DFT results

| formula | space group | case | method | remark | highest zone-center phonon [cm⁻¹] | experimental value |
|---|---|---|---|---|---|---|
| cubic BaF6NaRb2 | Fm-3m | - | GGA-PBEsol | without LO-TO splitting | 373 | - |
| epsilon-NTa | P-62m | at 2 GPa | GGA-PBEsol | without LO-TO splitting | 712 | - |
| monoclinic Al3AsGaN3 | Cm | - | GGA-PBEsol | without LO-TO splitting | 636 | - |
| hexagonal AgNbNi | P63/mmc | - | r²SCAN | without LO-TO splitting | 240 | - |
| tetragonal Ba2IrO4 | I4/mmm | -1.5% uniaxial strain along [110], other dimensions held | GGA-PBEsol | without LO-TO splitting | 630 | - |
| trigonal AlAsGa2N2 | P3m1 | at 4 GPa | PET-MAD-S 1.6 (machine-learned potential) | without LO-TO splitting | 734 | - |
| tetragonal Ni2RuW | I-4m2 | - | r²SCAN | without LO-TO splitting | 245 | - |
| tetragonal InMg3Pd2 | P4/mmm | - | GGA-PBEsol | without LO-TO splitting | 287 | - |
| rhombohedral GeMg2S6Sn | R3 | - | SevenNet-l3i5 (machine-learned potential) | without LO-TO splitting | 332 | - |
| monoclinic GeSi3 | P2/m | -0.5% biaxial strain in the (010) plane | r²SCAN | without LO-TO splitting | 508 | Si0.75Ge0.25 (diamond-type random alloy, Fd-3m): highest zone-centre phonon 502 cm⁻¹ (film, 300 K, Raman scattering) |
| cubic S2Sn | Fd-3m | +3.6% shear strain between [001] and [110] | GGA-PBEsol | without LO-TO splitting | 321 | unstrained S2Sn (P-3m1): highest zone-centre phonon 339 cm⁻¹ (single crystal, room-temperature far-infrared reflectivity) |
| rhombohedral BeHgS4Zn2 | R3m | - | HSE06 | without LO-TO splitting | 612 | - |